Simulation summary

formula; space group; case; method; remark; magnetic moment [μ_B/atom]; expt.
RbInCu2O4; #38; on the lattice of KInCu2O4; DFT (PBEsol); -; 0.07; -
YFe3; #166; +1.5% uniaxial strain along [0001]; DFT (LDA); doubtful: the result may owe much to the strain of another method's geometry; 1.47; unstrained YFe3 (R-3m): net moment 1.22 μB/atom (at a low temperature)
Ni5Pd3; #139; +1% biaxial strain in the (001) plane; DFT (PBE); -; 0.59; -
KCrGeO4; #198; -; PBE+U; -; 0.43; -
La2FeAlO6; #225; at 3 GPa; LAK; doubtful: the run may have ended in a false, metastable or unconverged electronic or spin state; 0.23; -
τ-Mo2Co21B6; -; -; DFT (PBE); -; 0.64; -
TiCrB3; #63; -; WC; -; 0.19; -
MnTe; #225; -; DFT (PBEsol); not the ground state; 2.11; -
CoAg; #194; spins alternating (0001) planes; DFT (PBE); -; 0.00; -
HgFeO2; #70; -; PBE+U; -; 0.00; -
NiGaAl2; P42/mnm; -; DFT (PBE); -; 0.00; -
YFe5; P6/mmm; -; DFT (PBEsol); -; 1.53; -
Pt2NiCu3; #164; -; DFT (PBE); -; 0.14; -
FePt2Ni; #123; -; DFT (PBE); -; 1.17; -
CoRu2P2O10; P21/c; -; PBE+U; -; 0.00; -
Ru2Ni; #225; on the lattice of Fe2Ni; RPBE; -; 0.00; -
Pt7FeNi8; #69; on the lattice of Mn7FeNi8; r2SCAN+rVV10; -; 0.75; -
Bi2TiFeO6; #38; -; rSCAN; -; 0.40; -
GdPtHgMg; #216; at 1.5 GPa; DFT (PBE); -; 1.78; -
CsNiCl3; #194; -1.2% uniaxial strain along [0001]; vdW-DF-cx; -; 0.40; -
Sr2HfMnO6; P4/mmm; +4.5% uniaxial strain along [100]; DFT (PBEsol); not the ground state; 0.30; -
NbTiO4; #119; -; DFT (PBEsol); -; 0.09; -
gamma′-Ni3Ga; -; -; AM05; -; 0.19; "Ni3Ga (Pm-3m): saturation moment per atom 0.122 μB (doped with 1 at.% Fe; printed per Fe atom, magnetization)"
CsMnI3; P63/mmc; -2.4% biaxial strain in the (0001) plane; DFT (r2SCAN); -; 0.00; -